First-principles data

ordered W0.5Mo0.5S2 (Pmma, orthorhombic)
functional: GFN1-xTB (tight binding)
remark: doubtful: it relaxed to a cell whose proportions differ from the given one's by over 8%
theoretical band gap: 1.5 eV
measured: W0.5Mo0.5S2 (alloy, P63/mmc): band gap = 1.4 eV (photoluminescence at ambient conditions)

Ru3PtNi3Ge4 (ruthenium platinum nickel germanide) (P3m1, trigonal), -1.5% biaxial strain in the (0001) plane
functional: r²SCAN
density of states within about 0.4 eV of the Fermi level: 0.664 states/eV per atom

MoSSe (P-3m1, trigonal)
functional: rev-vdW-DF2
theoretical band gap: 0.0 eV
measured: MoSSe (P3m1): band gap = 1.96 eV (film, 1 layer, 13 K, scanning tunnelling spectroscopy)

tin(IV) selenide (SnSe2), atomically thin sheet, -1.2% uniaxial strain in its plane, at right angles to a shortest lattice vector
functional: GGA-PBE
electron affinity: 5.3 eV

FeCoNi (Amm2)
functional: GGA-PBEsol
longest distance from Ni to its first shell of neighbours: 2.504 Å

HgSnSeTe (P4/mmm)
functional: r²SCAN
density of states within about 0.2 eV of the Fermi level: 0.318 states/eV per atom
mean Fermi velocity: 7.601 10⁵ m/s

Ga2AlAs3 (gallium aluminum arsenide) (P3m1, trigonal)
functional: DFT-LDA
mean electron mass: 0.05 electron masses

Zr2WVO8 (zirconium tungsten vanadium oxide) (Cmmm, orthorhombic)
functional: r2SCAN+rVV10
volume: 12 Å³ per atom

LaY2LuO6 (lanthanum yttrium lutetium oxide) (Cm, monoclinic), +1.5% biaxial strain in the (100) plane
functional: MACE-MPA-0 (machine-learned potential)
energy relative to the unstrained cell: 5.150 meV/atom
mean in-plane stress, positive in tension: 3.696 GPa

ordered In0.5Ga0.5S0.5Te0.5 (Fmmm, orthorhombic), at 2 GPa
functional: r²SCAN
remark: doubtful: the k-mesh, or the interpolation on it, may be too coarse
lattice constant a: 6.873 Å
lattice constant b: 10.74 Å
lattice constant c: 11.27 Å
density: 5.494 g/cm³
mean distance to the nearest neighbour: 2.762 Å
shortest distance from Ga to its first shell of neighbours: 3.264 Å

AlB3N4 (Imm2, orthorhombic), at 1 GPa
functional: PBE+D3(BJ)
longest distance from B to its first shell of neighbours: 1.570 Å
change in volume: -2.935 %

GaNbCGe (R3m, rhombohedral)
functional: PET-OMAD-S (machine-learned potential)
elastic constant C44: 6.20 GPa